Simulation summary

antifluorite Li2Se in Fm-3m by RPBE => atomic volume 18.9 Å^3/atom; vs experiment: volume 18.05 Å³/atom (diffraction)
thortveitite-type In2Ge2O7, under an applied pressure of 5 GPa by GGA-PBEsol => atomic volume 12.8 Å^3/atom; vs experiment: In2Ge2O7 (C2/m) at ambient pressure: volume 12.73 Å³/atom (300 K, diffraction)
LiTi3Se6 in #164 by DFT-LDA => atomic volume 19.3 Å^3/atom
ZrTiSe4 in #59 by HSEsol (remark: doubtful: the step to a band edge, which was taken from another method's bands, may not hold here) => calculated bandgap energy 0.78 eV
HfZrO4 in #7, (001) plane strained biaxially by +0.8% by GGA-PBEsol => calculated bandgap energy 3.83 eV
NiNbO4 in Immm, on the lattice of FeNbO4 by HSE06 hybrid DFT => largest atomic spin magnetic moment 0.958 Bohr magnetons
CrSbO3 in R3c by PBE+U => magnetic moment per atom 0.60 Bohr magnetons per atom
HfMoN2 in P-6m2 by PET-OMAD-S (machine-learned potential) => formation energy -1.10 eV atom⁻¹